Simulation summary

Task: estimate the DFT-PBEsol result for rhombohedral Cd2Zn2S3Te (R3m).
Answer: C44 12.92 GPa, Poisson's ratio (Voigt–Reuss–Hill average) 0.359, polycrystalline P-wave velocity 4.058 km s⁻¹, shear sound speed (polycrystalline) 1.903 km s⁻¹ and Debye temperature derived from elastic moduli 221.5 K

Q: What does DFT-r2SCAN give for tetragonal Ta2CuAl (I4/mmm)?
A: The electronic density of states near the Fermi level (within about 0.2 eV) is 0.413 states/eV per atom, the average electron speed at the Fermi level is 5.715 10⁵ m/s, the Drude plasma energy ħω_p averaged over directions is 5.464 eV, the ab-plane unscreened plasma frequency is 6.311 eV, the Drude plasma energy ħω_p along the c axis is 3.147 eV and the direction-averaged resistivity scaling figure of merit (ρ0λ) is 10.98 10⁻¹⁶ Ω m².

Task: estimate the DSH result for TeCl3 (Cm) (at 4 GPa).
Answer: calculated Eg^dir 4.447 eV

Task: estimate the PBEsol+D3(BJ)-ATM result for tetragonal Cd4SSe2Te (P-4m2) (at 2 GPa).
Answer: cell volume per atom 26.9 A^3/atom

Q: What does DFT-r2SCAN give for rhombohedral Sc2GaAl3 (R-3m)?
A: The phonon-limited in-plane resistivity ρab at 300 K is 17.87 μΩ-cm, the phonon-induced electrical resistivity in the c direction at 300 K is 17.80 μΩ-cm, the electron-phonon coupling constant λ is 0.265 and the electron mean free path λ (300 K) is 8.684 nm.

Q: What does DFT-HSE06 give for tetragonal CaNiGeSi2 (I4mm)?
A: The bulk modulus B is 97 GPa.

Q: What does AM05 give for orthorhombic BaZnOS (Cmcm)?
A: The cell volume per atom is 19.3 A^3/atom.
In experiments on it, the volume is 19.47 Å³/atom (240 K, diffraction).

Task: estimate the DFT-PBEsol result for cubic Ni6In2C (Fm-3m).
Answer: Poisson's ratio (Voigt–Reuss–Hill average) 0.363, polycrystalline P-wave velocity 5.260 km s⁻¹, shear sound speed (polycrystalline) 2.436 km s⁻¹ and Debye temperature derived from elastic moduli 360.1 K

Task: estimate the SevenNet-0 (machine-learned potential) result for rhombohedral SrSnS3 (R-3c).
Answer: softest optical mode frequency at q = 0 (negative if unstable) -71.82 cm^-1

Q: What does rVV10 give for orthorhombic Mg2CdZnO4 (Pmmm)?
A: The heat of formation is -2.04 eV per atom.

Task: estimate the DFT-HSE06 result for trigonal Be3Hg2ZnS6 (P3m1) (-3.6% biaxial strain in the (0001) plane).
Answer: calculated Eg^dir 0.586 eV

Q: What does PET-OMAD-S (machine-learned potential) give for trigonal GaAl2PN2 (P3m1)?
A: The GH is 64.59 GPa, the polycrystalline Young's modulus (Hill) is 166.5 GPa, the C11 is 212.6 GPa, the C12 is 89.21 GPa, the C13 is 71.92 GPa and the C33 is 301.9 GPa.

Q: What does DFT-r2SCAN give for rhombohedral SrZrO3 (R3c) (remark: doubtful; without LO-TO splitting)?
A: The highest-frequency Γ mode without LO–TO splitting is 802 cm^-1.

Task: estimate the DFT-PBEsol result for trigonal VTa3Nb2C6 (P3m1).
Answer: bulk modulus B 330 GPa

Q: What does DFT-r2SCAN give for pyrite PtN2 (remark: without LO-TO splitting)?
A: The highest-frequency Γ mode without LO–TO splitting is 903 cm^-1.
Experimentally, it has a highest zone-centre phonon of 891 cm⁻¹ (Raman).

Task: estimate the DFT-HSE06 result for tetragonal Ru2PtPd (P4/mmm) (on the lattice of Fe2PtPd).
Answer: calculated energy gap 0.00 eV

Task: estimate the DFT-PBEsol result for Mn (R-3m) (+2% biaxial strain in the (0001) plane, other dimensions held).
Answer: electronic density of states near the Fermi level (within about 0.2 eV) 1.472 states/eV per atom, average electron speed at the Fermi level 2.765 10⁵ m/s, strain energy per atom 18.16 meV/atom and average in-plane stress (tensile positive) 13.31 GPa

Task: estimate the DFT-HSE06 result for hexagonal YIr (P6_3/mmc) (remark: doubtful: it relaxed to a cell whose proportions differ from the given one's by over 8%).
Answer: cell volume per atom 22.4 A^3/atom
In the lab, YIr (Pm-3m) shows a volume of 19.65 Å³/atom (diffraction).

Task: estimate the r²SCAN+D4 result for rock-salt ZnO (Fm-3m) (-0.5% uniaxial strain along [111]).
Answer: total (electronic + ionic) dielectric constant 23.1
Experiment gives unstrained ZnO (P63mc) a static permittivity of 8.8 (longitudinal-mode transducer).

Q: What does SevenNet-0+D3(BJ) (machine-learned potential) give for XeF2 (I4/mmm)?
A: The cell volume per atom is 22.5 A^3/atom.

Q: What does PET-OMat-S (machine-learned potential) give for tetragonal YPt2Zn (P4/mmm)?
A: The softest optical mode frequency at q = 0 (negative if unstable) is 48.93 cm^-1.

Task: estimate the DFT-HSE06 result for tetragonal CuMgZnAlS4 (I-4) (remark: doubtful: it includes the strain energy of another functional's geometry).
Answer: mixing enthalpy with respect to I-42m CuZn2AlS4 and I-42m CuMg2AlS4 0.715 meV/atom

Task: estimate the DFT-PBEsol result for rhombohedral RbIrS2 (R-3m).
Answer: C13 44.26 GPa, C33 91.94 GPa, C44 38.87 GPa, Poisson's ratio (Voigt–Reuss–Hill average) 0.261, polycrystalline P-wave velocity 4.434 km s⁻¹ and shear sound speed (polycrystalline) 2.521 km s⁻¹

Q: What does DFT-PBEsol give for tetragonal B2PSb (I-42d)?
A: The GH is 118.5 GPa, the polycrystalline Young's modulus (Hill) is 275.1 GPa, the C11 is 261.6 GPa, the C12 is 69.00 GPa and the C13 is 76.33 GPa.

Task: estimate the DFT-PBEsol result for tetragonal Li4Co (I4/m).
Answer: C44 12.82 GPa and largest atomic spin magnetic moment 1.422 μB

Q: What does PET-MAD-S 1.6 (machine-learned potential) give for GaN (+2.4% uniaxial strain along [1-100])?
A: The lattice thermal conductivity at 300 K, averaged over x, y and z is 194.5 W/(m·K), the basal-plane (⊥ c) lattice thermal conductivity at T = 300 K is 196.5 W/(m·K), the c-axis κ_lat at 300 K is 190.5 W/(m·K) and the Tr(κL)/3 at 300 K with zero isotopic mass variance is 262.5 W/(m·K).
When GaN (P63mc) is measured, the thermal conductivity is 2 W/(cm K) (single crystal, 1e+18 carriers per cm³, in the basal plane, 298 K, n-type, laser flash) and the thermal conductivity is 2 W/(cm K) (single crystal, 1e+18 carriers per cm³, along c, 298 K, n-type, laser flash). When unstrained GaN (wurtzite, P63mc) is measured, the thermal conductivity is 2.25 W/(cm K) (300 K).

Task: estimate the DFT-r2SCAN result for tetragonal Pt2CuAl (P4/mmm).
Answer: heat of formation -0.75 eV per atom

Task: estimate the HISS result for GdFClI (R3m).
Answer: calculated energy gap 4.01 eV

Task: estimate the DFT-HSE06 result for tetragonal In3BN2P2 (P-4m2) (-1.5% biaxial strain in the (001) plane).
Answer: electronic density of states near the Fermi level (within about 0.2 eV) 0.069 states/eV per atom, strain energy per atom 4.270 meV/atom and average in-plane stress (tensile positive) -2.740 GPa

Task: estimate the SevenNet-0 (machine-learned potential) result for tetragonal TiZrNi (I4mm).
Answer: heat of formation -0.24 eV per atom

Q: What does WC give for hexagonal Ga2C (P6_3/mmc)?
A: The calculated energy gap is 0.00 eV.

Q: What does DFT-PBEsol give for tetragonal Mg2SnGeN4 (I-4)?
A: The cell volume per atom is 12.8 A^3/atom.